{"compound": "alpha-TiO", "space_group": "C2/m", "system": "(100) surface, 7.9 Å film", "method": "DFT (r2SCAN)", "electron work function [eV]": 3.27, "experiment": "TiO (phase not stated): work function = 4.7 eV (photoemission spectroscopy)"}
{"compound": "PdTa2S3Se3", "space_group": "No. 8", "system": "two-dimensional structure, 1L", "method": "DFT (LDA)", "remark": "doubtful", "electron work function [eV]": 5.66}
{"compound": "MgCdZn2O4", "space_group": "Amm2", "system": "(010) surface, 11.8 Å film", "method": "DFT (LDA)", "electron work function [eV]": 5.83}
{"compound": "ScInGaN3", "space_group": "No. 11", "system": "(100) surface plane, film thickness 11.1 Å", "method": "DFT-PBE", "electron work function [eV]": 5.02}
{"compound": "IrO2", "space_group": "P42/mnm", "system": "(100) surface, 9.1 Å film", "method": "DFT-PBE", "electron work function [eV]": 6.36}
{"compound": "Nb2AsP", "space_group": "No. 8", "system": "(010) surface plane, film thickness 6.8 Å", "method": "DFT (LDA)", "electron work function [eV]": 4.56}
{"compound": "MoS2 (molybdenum disulfide)", "system": "I atom occupying a S lattice site (IS) in a sheet, 12.5% I-doped", "method": "WC", "remark": "doubtful", "electron work function [eV]": 4.62}
{"compound": "CoAgAl2", "space_group": "P4/mmm", "system": "(110) surface, 4.0 Å film", "method": "DFT-PBEsol", "electron work function [eV]": 4.59}
{"compound": "monoclinic molybdenum ditelluride", "system": "two-dimensional structure, layer count 2", "method": "DFT (LDA)", "electron work function [eV]": 4.67, "experiment": "MoTe2 (1T' (monoclinic), P21/m): work function = 4.5 eV (film, UPS)"}
{"compound": "WMo2Si6", "space_group": "C222", "system": "(001) surface, 6.6 Å film", "method": "revPBE", "electron work function [eV]": 4.37}
{"compound": "Ge5SiAsP5", "system": "neutral vacant P site (VP) (site 2 of 5) in a sheet, 36-atom supercell", "method": "DFT (LDA)", "remark": "doubtful", "electron work function [eV]": 5.18}
{"compound": "HfTiSe4", "system": "Cl atom occupying a Se lattice site (ClSe) (next to 2 Hf and 1 Ti) in a sheet, 12.5% Cl-doped", "method": "DFT-PBE", "remark": "doubtful", "electron work function [eV]": 4.93}
{"compound": "Co3Fe2Ni", "space_group": "No. 25", "system": "(110) surface plane, film thickness 6.0 Å", "method": "DFT-PBEsol", "electron work function [eV]": 5.11}
{"compound": "CoNi2Si6", "space_group": "I4/mmm", "system": "(100) surface, 5.7 Å film", "method": "PW91", "electron work function [eV]": 4.87}
{"compound": "rock-salt scandium monosulfide", "space_group": "No. 225", "system": "(110) surface plane, film thickness 10.9 Å", "method": "DFT-PBE", "electron work function [eV]": 3.02}
{"compound": "AuGa", "space_group": "Pnma", "system": "(010) surface, 3.7 Å film", "method": "DFT-PBE", "electron work function [eV]": 4.55}
{"compound": "NiGa2Se4", "space_group": "No. 121", "system": "(101) surface plane, film thickness 14.8 Å", "method": "DFT-PBE", "electron work function [eV]": 5.39}
{"compound": "bcc iron", "space_group": "No. 229", "system": "(001) surface plane, film thickness 4.2 Å", "method": "r2SCAN+rVV10", "electron work function [eV]": 3.77, "experiment": "work function = 4.67 eV ((001) face)"}
{"compound": "Ni2GeSi", "space_group": "Pmn21", "system": "(100) surface, 10.2 Å film", "method": "revPBE", "electron work function [eV]": 4.55}
{"compound": "NbZrN2", "space_group": "No. 187", "system": "(11-20) surface plane, film thickness 4.6 Å", "method": "DFT (r2SCAN)", "electron work function [eV]": 3.81}
{"compound": "TaNbAsP", "space_group": "No. 44", "system": "(010) surface plane, film thickness 5.1 Å", "method": "revPBE", "electron work function [eV]": 4.42}
{"compound": "TaC", "space_group": "F-43m", "system": "(110) surface, 8.5 Å film", "method": "DFT (r2SCAN)", "electron work function [eV]": 4.15, "experiment": "TaC (Fm-3m): work function = 3.8 eV"}
{"compound": "CuPt-ordered InGaSb2", "system": "(11-20) surface plane, film thickness 6.7 Å", "method": "DFT-PBEsol", "electron work function [eV]": 4.61}
{"compound": "NbP (niobium phosphide)", "space_group": "No. 187", "system": "(11-20) surface plane, film thickness 10.0 Å", "method": "DFT-PBE", "electron work function [eV]": 4.02}